When unstrained BiTe (P-3m1) is measured, the volume is 33.89 Å³/atom (diffraction). At the PET-MAD-S 1.6 (machine-learned potential) level, rhombohedral bismuth monotelluride [R-3m] (under biaxial strain of +2.25% in the (0001) plane) (remark: doubtful: it relaxed to a cell whose proportions differ from the given one's by over 8%) shows a V/N of 34 Å^3/atom.

At the PET-MAD-S 1.6 (machine-learned potential) level, Rb2PdCl4 [P4/mmm] (+0.8% biaxial strain in the (001) plane) shows a strain energy per atom of 0.368 meV atom⁻¹ and a mean in-plane normal stress in the tension-positive convention of 0.209 GPa.

According to PW91, HfGeO4 [P-421m] has a hole effective mass mh* harmonically averaged over directions of 1.909 m_e.

At the PBEsol level, hexagonal Cr1 Gd1 Ge3 [P63/mmc] shows a formation energy from the elements of -0.5 eV per atom.

According to PBE+D3(BJ), trigonal Nb1 S1 Se3 W1 [P3m1] (under biaxial strain of -3% in the (0001) plane) has a V/N of 19 Å^3/atom.

At the LDA level, orthorhombic Hf2 O8 Ti1 Zr1 [Pmm2] shows a formation energy from the elements of -3.8 eV per atom.

When Ni3Si (Pm-3m) is measured, a = 3.504 Å and the density is 7.9 g/cm³ (cubic). According to PBEsol, Ni3Si [Pm-3m] has an a of 3.461 Å, a ρ of 8.179 g/cc, a mean NN distance of 2.447 Å, a min. Ni–1NN distance of 2.447 Å and a maximum distance from Ni to its first-shell neighbors of 2.447 Å.

According to r2SCAN, CSi2 [Cm] (remark: doubtful: it includes the strain energy of another functional's geometry) has a formation energy from the elements of 0.2 eV per atom.

According to LAK, orthorhombic S4 Sn1 Ti1 [Imma] has a hole effective mass mh* harmonically averaged over directions of 0.331 m_e.

According to PET-OMat-S (machine-learned potential), monoclinic Ga1 In1 Mg1 N4 Sn1 [Pm] has a Voigt–Reuss–Hill shear modulus of 68.84 GPa and a Young's modulus E in the Hill approximation of 174.8 GPa.

At the MACE-MPA-0 (machine-learned potential) level, NaAgClBr [R3m] (+1% biaxial strain in the (0001) plane) shows a V/N of 25 Å^3/atom.

According to PBEsol, tetragonal Cu3 Ni2 [I4/mmm] (+3% strain along [110], no Poisson relaxation) (remark: doubtful) has a DOS within ~0.2 eV of EF of 0.836 states/eV per atom.